Calculated properties

compound & space group & method & net magnetic moment μ [Bohr magnetons per atom] & observed \\
\hline
CaHfNa2O4 & C2/m & DFT-HSE06 & 0.00 & - \\
Ra2Ba2SbI5 & Immm & r2SCAN+rVV10 & 0.00 & - \\
ClSSc & Pmmn & r2SCAN+rVV10 & 0.00 & - \\
FeMn2Sn & P21/m & DFT-PBE & 0.32 & FeMn2Sn (alloy, P63/mmc): saturation moment per atom 1.045 μB (5 K, neutron powder diffraction) \\
Cu2KSe2 & I4/mmm & r2SCAN+rVV10 & 0.00 & - \\
AgF3Ni & Pm-3m & DFT-PBE & 0.00 & - \\
NaO6VW & Cm & DFT-r2SCAN & 0.00 & - \\
BaCo2MgO6 & P-1 & DFT-r2SCAN & 0.00 & - \\
Ba2F6Zn & I4/mmm & DFT-r2SCAN & 0.00 & - \\
Cr4GaSe8 & Imm2 & DFT-PBE & 0.84 & - \\
Al3Eu2Sn3 & Pmmm & DFT-r2SCAN & 0.00 & - \\
AsGaMn3 & P4/nmm & DFT-r2SCAN & 0.00 & - \\
FeLa5Pb3 & P63/mcm & DFT-r2SCAN & 0.12 & - \\
CsCoO(BO3) & P1 & r2SCAN+U & 0.00 & - \\
CuSiO3 & Pmma & DFT-r2SCAN & 0.00 & - \\
Ba2CoWO6 & Fm-3m & DFT-PBE & 0.00 & saturation moment per atom 0.21 μB (in a saturating field, 1.6 K, pulsed-field magnetization) \\